First-principles data

When an isolated sheet of TaWS<sub>3</sub>Se is calculated with DFT (r2SCAN), the a is 3.301 angstrom, the b lattice parameter is 5.729 angstrom and the vertical height h between the lowest and highest atoms is 3.247 angstrom.
We ran DFT (r2SCAN) on Cd substituting for Ga (site 1 of 4) in Ga4AlP3As2 (R3m) (1 in 16) and found that its a is 3.919 angstrom, its c-axis lattice parameter is 48.43 angstrom, its average distance from the impurity site to the 4 nearest atoms is 2.552 angstrom and its volume change per atom is 0.954 %.
We ran DFT (r2SCAN) on cubic Na<sub>10</sub>SrSn<sub>12</sub> (I-43m) and found that its a is 11.26 angstrom. Experimentally, Na10SrSn12 (I-43m) has a = 11.218 Å (293 K, diffraction).
When a vanadium-for-platinum substitution in tetragonal FePt<sub>2</sub>Ni (P4/mmm) (1 in 16) is calculated with DFT (PBEsol) (remark: doubtful), the a is 3.801 angstrom, the c-axis lattice parameter is 3.625 angstrom, the average distance from the impurity site to the 12 nearest atoms is 2.608 angstrom and the volume change per atom is -0.796 %.